First-principles data

Within r²SCAN, MgNd2O6Sn [P21/c] is found to have a lattice thermal conductivity κ_a at 300 K from r2SCAN BTE calculations of 5.37 W/m·K, a κ_ph(300 K) parallel to b from the Peierls–Boltzmann equation at the r²SCAN level of 4.62 W/m·K, a κ_L,c(300 K) from DFT (r2SCAN) + phonon BTE of 5.31 W/m·K, a phonon mean free path at 50% cumulative lattice thermal conductivity at 300 K (BTE, r2SCAN) of 67.1 nm, a κ_L (avg., isotopically pure, 300 K, r2SCAN-BTE) of 5.16 W/m·K and a 4-phonon to total scattering rate ratio for heat-carrying modes (phonon BTE, r2SCAN, 300 K) of 6.0 %.
Mg2SiO4 [P-3m1] was studied in r²SCAN, where its lattice thermal conductivity κ_a at 300 K from r2SCAN BTE calculations equals 6.38 W/m·K, its κ_ph(300 K) parallel to b from the Peierls–Boltzmann equation at the r²SCAN level equals 6.38 W/m·K, its κ_L,c(300 K) from DFT (r2SCAN) + phonon BTE equals 14.95 W/m·K, its phonon mean free path at 50% cumulative lattice thermal conductivity at 300 K (BTE, r2SCAN) equals 17.5 nm, its κ_L (avg., isotopically pure, 300 K, r2SCAN-BTE) equals 9.44 W/m·K and its 4-phonon to total scattering rate ratio for heat-carrying modes (phonon BTE, r2SCAN, 300 K) equals 6.8 %. When Mg2SiO4 (forsterite, Pnma) is measured, the thermal conductivity is 3.3 W/(m K) (ceramic).
Within r²SCAN, pyrite-type F2Mg is found to have a lattice thermal conductivity κ_a at 300 K from r2SCAN BTE calculations of 9.76 W/m·K, a κ_ph(300 K) parallel to b from the Peierls–Boltzmann equation at the r²SCAN level of 9.76 W/m·K, a κ_L,c(300 K) from DFT (r2SCAN) + phonon BTE of 9.76 W/m·K, a phonon mean free path at 50% cumulative lattice thermal conductivity at 300 K (BTE, r2SCAN) of 8.8 nm, a κ_L (avg., isotopically pure, 300 K, r2SCAN-BTE) of 9.86 W/m·K and a 4-phonon to total scattering rate ratio for heat-carrying modes (phonon BTE, r2SCAN, 300 K) of 6.0 %. Experiment gives F2Mg (P42/mnm) a thermal conductivity of 21 W/(m K) (single crystal, in the basal plane) and a thermal conductivity of 0.21 W/(cm K) (single crystal, along c, at 273 or 293 K).
Co2Al4O9 [C2/m] was studied in r²SCAN, where its lattice thermal conductivity κ_a at 300 K from r2SCAN BTE calculations equals 35.47 W/m·K, its κ_ph(300 K) parallel to b from the Peierls–Boltzmann equation at the r²SCAN level equals 57.53 W/m·K, its κ_L,c(300 K) from DFT (r2SCAN) + phonon BTE equals 41.26 W/m·K, its phonon mean free path at 50% cumulative lattice thermal conductivity at 300 K (BTE, r2SCAN) equals 149.0 nm, its κ_L (avg., isotopically pure, 300 K, r2SCAN-BTE) equals 45.55 W/m·K and its 4-phonon to total scattering rate ratio for heat-carrying modes (phonon BTE, r2SCAN, 300 K) equals 2.0 %.
CaPb4Se5 [R-3m] was studied in r2SCAN+rVV10, where its lattice thermal conductivity κ_a at 300 K from r2SCAN BTE calculations equals 1.11 W/m·K, its κ_ph(300 K) parallel to b from the Peierls–Boltzmann equation at the r²SCAN level equals 1.11 W/m·K, its κ_L,c(300 K) from DFT (r2SCAN) + phonon BTE equals 1.08 W/m·K, its phonon mean free path at 50% cumulative lattice thermal conductivity at 300 K (BTE, r2SCAN) equals 8.5 nm, its κ_L (avg., isotopically pure, 300 K, r2SCAN-BTE) equals 1.11 W/m·K and its 4-phonon to total scattering rate ratio for heat-carrying modes (phonon BTE, r2SCAN, 300 K) equals 12.2 %.
O3ScY [Ibca] was studied in r²SCAN, where its lattice thermal conductivity κ_a at 300 K from r2SCAN BTE calculations equals 7.70 W/m·K, its κ_ph(300 K) parallel to b from the Peierls–Boltzmann equation at the r²SCAN level equals 7.70 W/m·K, its κ_L,c(300 K) from DFT (r2SCAN) + phonon BTE equals 6.92 W/m·K, its phonon mean free path at 50% cumulative lattice thermal conductivity at 300 K (BTE, r2SCAN) equals 56.9 nm, its κ_L (avg., isotopically pure, 300 K, r2SCAN-BTE) equals 7.44 W/m·K and its 4-phonon to total scattering rate ratio for heat-carrying modes (phonon BTE, r2SCAN, 300 K) equals 2.0 %. Experiment gives O3ScY (cubic sesquioxide, Ia-3) a thermal conductivity of 4.1 W/(m K) (single crystal, undoped).
Within r²SCAN, O6RhScSr3 [R-3c] is found to have a lattice thermal conductivity κ_a at 300 K from r2SCAN BTE calculations of 5.32 W/m·K, a κ_ph(300 K) parallel to b from the Peierls–Boltzmann equation at the r²SCAN level of 5.32 W/m·K, a κ_L,c(300 K) from DFT (r2SCAN) + phonon BTE of 10.02 W/m·K, a phonon mean free path at 50% cumulative lattice thermal conductivity at 300 K (BTE, r2SCAN) of 21.6 nm, a κ_L (avg., isotopically pure, 300 K, r2SCAN-BTE) of 6.90 W/m·K and a 4-phonon to total scattering rate ratio for heat-carrying modes (phonon BTE, r2SCAN, 300 K) of 5.5 %.
Within r2SCAN+rVV10, Ga2InN3 [Pna21] is found to have a lattice thermal conductivity κ_a at 300 K from r2SCAN BTE calculations of 57.15 W/m·K, a κ_ph(300 K) parallel to b from the Peierls–Boltzmann equation at the r²SCAN level of 55.83 W/m·K, a κ_L,c(300 K) from DFT (r2SCAN) + phonon BTE of 68.28 W/m·K, a phonon mean free path at 50% cumulative lattice thermal conductivity at 300 K (BTE, r2SCAN) of 344.6 nm, a κ_L (avg., isotopically pure, 300 K, r2SCAN-BTE) of 65.06 W/m·K and a 4-phonon to total scattering rate ratio for heat-carrying modes (phonon BTE, r2SCAN, 300 K) of 3.4 %.
Within r²SCAN, Zn2GeSiN4 [P21] is found to have a lattice thermal conductivity κ_a at 300 K from r2SCAN BTE calculations of 43.96 W/m·K, a κ_ph(300 K) parallel to b from the Peierls–Boltzmann equation at the r²SCAN level of 53.13 W/m·K, a κ_L,c(300 K) from DFT (r2SCAN) + phonon BTE of 45.94 W/m·K, a phonon mean free path at 50% cumulative lattice thermal conductivity at 300 K (BTE, r2SCAN) of 538.6 nm, a κ_L (avg., isotopically pure, 300 K, r2SCAN-BTE) of 50.28 W/m·K and a 4-phonon to total scattering rate ratio for heat-carrying modes (phonon BTE, r2SCAN, 300 K) of 3.5 %.
Mg3S4V [R-3m] was studied in r2SCAN+rVV10 (remark: without scattering by spins), where its lattice thermal conductivity κ_a at 300 K from r2SCAN BTE calculations equals 10.87 W/m·K, its κ_ph(300 K) parallel to b from the Peierls–Boltzmann equation at the r²SCAN level equals 10.87 W/m·K, its κ_L,c(300 K) from DFT (r2SCAN) + phonon BTE equals 9.08 W/m·K, its κ_L (avg., isotopically pure, 300 K, r2SCAN-BTE) equals 10.61 W/m·K and its κ_L along the highest-κ direction at 300 K (r2SCAN, BTE) equals 10.87 W/m·K.
Within r2SCAN+rVV10, H4Mg3O9Si2 [P31m] is found to have a lattice thermal conductivity κ_a at 300 K from r2SCAN BTE calculations of 20.22 W/m·K, a κ_ph(300 K) parallel to b from the Peierls–Boltzmann equation at the r²SCAN level of 20.22 W/m·K, a κ_L,c(300 K) from DFT (r2SCAN) + phonon BTE of 3.90 W/m·K, a phonon mean free path at 50% cumulative lattice thermal conductivity at 300 K (BTE, r2SCAN) of 46.0 nm, a κ_L (avg., isotopically pure, 300 K, r2SCAN-BTE) of 14.87 W/m·K and a 4-phonon to total scattering rate ratio for heat-carrying modes (phonon BTE, r2SCAN, 300 K) of 18.0 %. In the lab, it shows a thermal conductivity of 2.33 W/(m K) (lizardite, 298 K).
Within r2SCAN+rVV10, Bi2TeS2 [R3m] is found to have a lattice thermal conductivity κ_a at 300 K from r2SCAN BTE calculations of 2.12 W/m·K, a κ_ph(300 K) parallel to b from the Peierls–Boltzmann equation at the r²SCAN level of 2.12 W/m·K, a κ_L,c(300 K) from DFT (r2SCAN) + phonon BTE of 0.83 W/m·K, a phonon mean free path at 50% cumulative lattice thermal conductivity at 300 K (BTE, r2SCAN) of 41.3 nm, a κ_L (avg., isotopically pure, 300 K, r2SCAN-BTE) of 1.70 W/m·K and a 4-phonon to total scattering rate ratio for heat-carrying modes (phonon BTE, r2SCAN, 300 K) of 8.3 %.
Within r²SCAN, Ca4LaBiTa2O12 [P21] is found to have a lattice thermal conductivity κ_a at 300 K from r2SCAN BTE calculations of 2.12 W/m·K, a κ_ph(300 K) parallel to b from the Peierls–Boltzmann equation at the r²SCAN level of 2.12 W/m·K, a κ_L,c(300 K) from DFT (r2SCAN) + phonon BTE of 2.14 W/m·K, a phonon mean free path at 50% cumulative lattice thermal conductivity at 300 K (BTE, r2SCAN) of 37.1 nm, a κ_L (avg., isotopically pure, 300 K, r2SCAN-BTE) of 2.13 W/m·K and a 4-phonon to total scattering rate ratio for heat-carrying modes (phonon BTE, r2SCAN, 300 K) of 8.3 %.
Within r2SCAN+rVV10, AuCdCuSiTe4 [Pc] is found to have a lattice thermal conductivity κ_a at 300 K from r2SCAN BTE calculations of 0.54 W/m·K, a κ_ph(300 K) parallel to b from the Peierls–Boltzmann equation at the r²SCAN level of 0.33 W/m·K, a κ_L,c(300 K) from DFT (r2SCAN) + phonon BTE of 0.39 W/m·K, a phonon mean free path at 50% cumulative lattice thermal conductivity at 300 K (BTE, r2SCAN) of 19.0 nm, a κ_L (avg., isotopically pure, 300 K, r2SCAN-BTE) of 0.43 W/m·K and a 4-phonon to total scattering rate ratio for heat-carrying modes (phonon BTE, r2SCAN, 300 K) of 29.7 %.
Within r²SCAN, HgSe2Zn [I-42d] is found to have a lattice thermal conductivity κ_a at 300 K from r2SCAN BTE calculations of 0.99 W/m·K, a κ_ph(300 K) parallel to b from the Peierls–Boltzmann equation at the r²SCAN level of 0.99 W/m·K, a κ_L,c(300 K) from DFT (r2SCAN) + phonon BTE of 1.15 W/m·K, a phonon mean free path at 50% cumulative lattice thermal conductivity at 300 K (BTE, r2SCAN) of 30.5 nm, a κ_L (avg., isotopically pure, 300 K, r2SCAN-BTE) of 1.05 W/m·K and a 4-phonon to total scattering rate ratio for heat-carrying modes (phonon BTE, r2SCAN, 300 K) of 31.0 %.
Within r²SCAN, orthorhombic O4SnW is found to have a lattice thermal conductivity κ_a at 300 K from r2SCAN BTE calculations of 1.80 W/m·K, a κ_ph(300 K) parallel to b from the Peierls–Boltzmann equation at the r²SCAN level of 1.69 W/m·K, a κ_L,c(300 K) from DFT (r2SCAN) + phonon BTE of 1.52 W/m·K, a phonon mean free path at 50% cumulative lattice thermal conductivity at 300 K (BTE, r2SCAN) of 1.6 nm, a κ_L (avg., isotopically pure, 300 K, r2SCAN-BTE) of 1.68 W/m·K and a 4-phonon to total scattering rate ratio for heat-carrying modes (phonon BTE, r2SCAN, 300 K) of 20.8 %.
GeRu2Ti [P63/mmc] was studied in r²SCAN (remark: without scattering by electrons; metallic, and in good metals electrons carry most of the heat; the lattice part leaves out scattering by electrons, so may be too high), where its lattice thermal conductivity κ_a at 300 K from r2SCAN BTE calculations equals 2.23 W/m·K, its κ_ph(300 K) parallel to b from the Peierls–Boltzmann equation at the r²SCAN level equals 2.23 W/m·K, its κ_L,c(300 K) from DFT (r2SCAN) + phonon BTE equals 2.80 W/m·K, its κ_L (avg., isotopically pure, 300 K, r2SCAN-BTE) equals 2.43 W/m·K and its κ_L along the highest-κ direction at 300 K (r2SCAN, BTE) equals 2.80 W/m·K. As measured, GeRu2Ti (Fm-3m) has a thermal conductivity of 11.2 W/(m K) (polycrystal, 300 K, less the electrons' part, PPMS thermal transport).
LiMoO2 [P-1] was studied in r²SCAN, where its lattice thermal conductivity κ_a at 300 K from r2SCAN BTE calculations equals 16.80 W/m·K, its κ_ph(300 K) parallel to b from the Peierls–Boltzmann equation at the r²SCAN level equals 15.36 W/m·K, its κ_L,c(300 K) from DFT (r2SCAN) + phonon BTE equals 6.31 W/m·K, its phonon mean free path at 50% cumulative lattice thermal conductivity at 300 K (BTE, r2SCAN) equals 29.7 nm, its κ_L (avg., isotopically pure, 300 K, r2SCAN-BTE) equals 12.92 W/m·K and its 4-phonon to total scattering rate ratio for heat-carrying modes (phonon BTE, r2SCAN, 300 K) equals 6.0 %.
Within r²SCAN, AlCo3O6 [I41/amd] is found to have a lattice thermal conductivity κ_a at 300 K from r2SCAN BTE calculations of 67.53 W/m·K, a κ_ph(300 K) parallel to b from the Peierls–Boltzmann equation at the r²SCAN level of 67.53 W/m·K, a κ_L,c(300 K) from DFT (r2SCAN) + phonon BTE of 48.19 W/m·K, a phonon mean free path at 50% cumulative lattice thermal conductivity at 300 K (BTE, r2SCAN) of 294.3 nm, a κ_L (avg., isotopically pure, 300 K, r2SCAN-BTE) of 61.14 W/m·K and a 4-phonon to total scattering rate ratio for heat-carrying modes (phonon BTE, r2SCAN, 300 K) of 1.3 %.
GeNbRh [P-62m] was studied in r2SCAN+rVV10 (remark: without scattering by electrons; metallic, and in good metals electrons carry most of the heat; the lattice part leaves out scattering by electrons, so may be too high), where its lattice thermal conductivity κ_a at 300 K from r2SCAN BTE calculations equals 4.10 W/m·K, its κ_ph(300 K) parallel to b from the Peierls–Boltzmann equation at the r²SCAN level equals 4.10 W/m·K, its κ_L,c(300 K) from DFT (r2SCAN) + phonon BTE equals 5.81 W/m·K, its κ_L (avg., isotopically pure, 300 K, r2SCAN-BTE) equals 4.70 W/m·K and its κ_L along the highest-κ direction at 300 K (r2SCAN, BTE) equals 5.81 W/m·K.
Within r2SCAN+rVV10, chalcopyrite CuGaTe2 [I-42d] is found to have a lattice thermal conductivity κ_a at 300 K from r2SCAN BTE calculations of 13.16 W/m·K, a κ_ph(300 K) parallel to b from the Peierls–Boltzmann equation at the r²SCAN level of 13.16 W/m·K, a κ_L,c(300 K) from DFT (r2SCAN) + phonon BTE of 13.14 W/m·K, a phonon mean free path at 50% cumulative lattice thermal conductivity at 300 K (BTE, r2SCAN) of 193.6 nm, a κ_L (avg., isotopically pure, 300 K, r2SCAN-BTE) of 13.42 W/m·K and a 4-phonon to total scattering rate ratio for heat-carrying modes (phonon BTE, r2SCAN, 300 K) of 15.9 %. Measurements on CuGaTe2 (I-42d) find a thermal conductivity of 0.064 W/(cm K) (chalcopyrite) and a thermal conductivity of 5.5 W/(m K) (polycrystal, 97% dense, 300 K, absolute steady-state method).
InSbSe [Pm] was studied in r2SCAN+rVV10, where its lattice thermal conductivity κ_a at 300 K from r2SCAN BTE calculations equals 1.99 W/m·K, its κ_ph(300 K) parallel to b from the Peierls–Boltzmann equation at the r²SCAN level equals 7.03 W/m·K, its κ_L,c(300 K) from DFT (r2SCAN) + phonon BTE equals 0.98 W/m·K, its phonon mean free path at 50% cumulative lattice thermal conductivity at 300 K (BTE, r2SCAN) equals 36.2 nm, its κ_L (avg., isotopically pure, 300 K, r2SCAN-BTE) equals 3.33 W/m·K and its 4-phonon to total scattering rate ratio for heat-carrying modes (phonon BTE, r2SCAN, 300 K) equals 13.3 %.
Within r²SCAN, Cu2In2SeS3 [C2] is found to have a lattice thermal conductivity κ_a at 300 K from r2SCAN BTE calculations of 7.59 W/m·K, a κ_ph(300 K) parallel to b from the Peierls–Boltzmann equation at the r²SCAN level of 6.36 W/m·K, a κ_L,c(300 K) from DFT (r2SCAN) + phonon BTE of 7.06 W/m·K, a phonon mean free path at 50% cumulative lattice thermal conductivity at 300 K (BTE, r2SCAN) of 203.0 nm, a κ_L (avg., isotopically pure, 300 K, r2SCAN-BTE) of 6.96 W/m·K and a 4-phonon to total scattering rate ratio for heat-carrying modes (phonon BTE, r2SCAN, 300 K) of 16.9 %.
Within r2SCAN+rVV10, alphaII-O5PV is found to have a lattice thermal conductivity κ_a at 300 K from r2SCAN BTE calculations of 13.38 W/m·K, a κ_ph(300 K) parallel to b from the Peierls–Boltzmann equation at the r²SCAN level of 13.38 W/m·K, a κ_L,c(300 K) from DFT (r2SCAN) + phonon BTE of 3.86 W/m·K, a phonon mean free path at 50% cumulative lattice thermal conductivity at 300 K (BTE, r2SCAN) of 38.8 nm, a κ_L (avg., isotopically pure, 300 K, r2SCAN-BTE) of 10.22 W/m·K and a 4-phonon to total scattering rate ratio for heat-carrying modes (phonon BTE, r2SCAN, 300 K) of 8.3 %.